Calculated properties

Task: estimate the DFT (PBE) result for ScAlO3 (scandium aluminate) in #146 (ordering with R3 symmetry, 50% of pairs unlike).
Answer: E_f -3.21 eV per atom

Q: What does PBE+U give for Na3Gd3GaAs4 in #186?
A: The a-axis length is 9.506 angstrom and the cell parameter along the c axis is 7.000 angstrom.

Q: What does DFT (PBEsol) give for TaOS in #31?
A: The calculated density is 8.294 g/cc, the avg. NN distance r_NN is 2.101 angstrom, the a-axis length is 3.097 angstrom, the length of lattice vector b is 5.639 angstrom, the cell parameter along the c axis is 5.251 angstrom and the mean bond length between the S site and its 3 nearest neighbours is 2.426 angstrom.

Task: estimate the PBE+U result for Eu2Nd3Bi3 in P63/mcm.
Answer: a-axis length 9.582 angstrom and cell parameter along the c axis 6.776 angstrom

Q: What does LAK give for Sr2WMoO6 in #225 (remark: doubtful)?
A: The spin polarization around the Fermi energy is -96.37 %.

Task: estimate the DFT (r2SCAN) result for spinel cadmium chromium sulfide in #227 (biaxial ε_∥ = +1%, (001) plane).
Answer: average volume per atom 19.6 Å³/atom
Experiment gives unstrained CdCr2S4 (Fd-3m) a volume of 19.05 Å³/atom (diffraction).

Q: What does PET-OMAD-S (machine-learned potential) give for In3GaTe3Se in #71 (+1.6% strain applied along the [100] axis)?
A: The elastic strain energy is 1.244 meV/atom and the uniaxial normal stress (compression negative) is 0.891 GPa.

Q: What does SevenNet-0+D3(BJ) (machine-learned potential) give for MgSnN2 in R3m (+2% uniaxial strain along [0001])?
A: The elastic strain energy is 3.569 meV/atom and the uniaxial normal stress (compression negative) is 4.025 GPa.

Task: estimate the DFT (PBEsol) result for BaSe3 (barium triselenide) in #113 (-1.5% strain applied along the [100] axis).
Answer: average volume per atom 26.8 Å³/atom
As measured, unstrained BaSe3 (P-421m) has a volume of 28.15 Å³/atom (diffraction).

Q: What does PET-OMat-S (machine-learned potential) give for AuIn3 in #139?
A: The average volume per atom is 24.5 Å³/atom.

Q: What does PW91 give for RuNiAl2 in P4/mmm?
A: The average volume per atom is 12.9 Å³/atom.

Q: What does PET-OMAD-S (machine-learned potential) give for Cd2SSe in P3m1?
A: The average volume per atom is 26.4 Å³/atom.

Task: estimate the SevenNet-0 (machine-learned potential) result for W3VGeSi7 in Imm2 (remark: without LO-TO splitting).
Answer: highest-frequency Γ mode without LO–TO splitting 361 cm^-1

Q: What does DFT (PBE) give for CdNiCl4 in #82 (same cell size and shape as CdZnCl4)?
A: The total magnetic moment per atom is 0.33 Bohr magnetons per atom.

Task: estimate the PET-MAD-S 1.6 (machine-learned potential) result for TiPt3Si4 in #6.
Answer: lowest ω_opt(Γ) (< 0 if imaginary) 55.27 cm^-1

Q: What does DFT (r2SCAN) give for an ultrathin sheet of Zr2P2ClBr (remark: doubtful)?
A: The electron affinity (EA) is 3.94 eV.

Q: What does rigid-ion Morse (force field) give for Ba2ZrTiO6 in #123 (-1% strain applied along the [001] axis)?
A: The average volume per atom is 13.8 Å³/atom.

Task: estimate the DFT (PBE) result for InGaAlP3 in #156.
Answer: average volume per atom 22.6 Å³/atom

Task: estimate the DFT-LDA result for ZrTi2VSi4 in #47 (pressurized to 6 GPa).
Answer: electronic density of states near the Fermi level (within about 0.2 eV) 0.568 states/eV per atom

Task: estimate the DFT-LDA result for GaB3N2Sb2 in #156.
Answer: average volume per atom 12.3 Å³/atom

Q: What does PET-OMat-S (machine-learned potential) give for GaAlN2 in #160 (remark: without LO-TO splitting)?
A: The highest-frequency Γ mode without LO–TO splitting is 694 cm^-1.

Q: What does rigid-ion Morse (force field) give for MgZnO2 in #156?
A: The average volume per atom is 11.9 Å³/atom.

Q: What does DFT (PBE) give for HfSiC2 in #156 (remark: doubtful)?
A: The harmonic average of the effective mass of holes over crystal directions is 1.308 mₑ.

Task: estimate the vdW-DF-cx result for Fe2RuPt in #123 (pressurized to 2 GPa).
Answer: total magnetic moment per atom 1.41 Bohr magnetons per atom